Calculated properties

Pd2GeSi (Pmn2_1, no. 31)
functional: PET-OMAD-S (machine-learned potential)
average volume per atom: 15.2 Å³ per atom

InGaN2 (R-3m)
functional: PBE
average volume per atom: 11.4 Å³ per atom

CrMoB4 (Immm, no. 71)
functional: MACE-MPA-0 (machine-learned potential)
average volume per atom: 8.4 Å³ per atom

TiFe (Pm-3m)
functional: PET-OMat-S (machine-learned potential)
average volume per atom: 12.9 Å³ per atom
experiment: volume = 13.18 Å³/atom (diffraction)

InGaS3 (R32, no. 155)
functional: PBEsol
average volume per atom: 19.9 Å³ per atom

Hg3Zn3Se3TeS2 (P31m)
functional: PET-OMAD-S (machine-learned potential)
average volume per atom: 25.1 Å³ per atom

Ge2STe (R3m, no. 160)
functional: PBEsol
average volume per atom: 22.6 Å³ per atom

Li4MgBi3 (I4/mmm, no. 139)
functional: PBE
average volume per atom: 23.2 Å³ per atom

YGaO3 (C2/m, no. 12)
functional: PET-MAD-S 1.6 (machine-learned potential)
average volume per atom: 13.5 Å³ per atom

In2SeS (R3m, no. 160)
functional: PET-OMAD-S+D3(BJ) (machine-learned potential)
average volume per atom: 25.9 Å³ per atom

Sc4AlN5 (I4/m, no. 87)
functional: PET-OMAD-S (machine-learned potential)
average volume per atom: 10.6 Å³ per atom

AgCl (F-43m)
functional: GFN1-xTB (tight binding)
average volume per atom: 27.7 Å³ per atom
experiment: AgCl (Fm-3m): volume = 21.33 Å³/atom (diffraction)

CuAg3Br4 (P-43m, no. 215)
functional: AM05
average volume per atom: 28.1 Å³ per atom

Ga2PSb (P-4m2, no. 115)
functional: PBEsol
average volume per atom: 24.1 Å³ per atom

KBiPb (Imma, no. 74)
functional: r2SCAN
average volume per atom: 35.9 Å³ per atom

In2GaAl3P6 (Cm, no. 8)
functional: PET-OMat-S (machine-learned potential)
average volume per atom: 22.6 Å³ per atom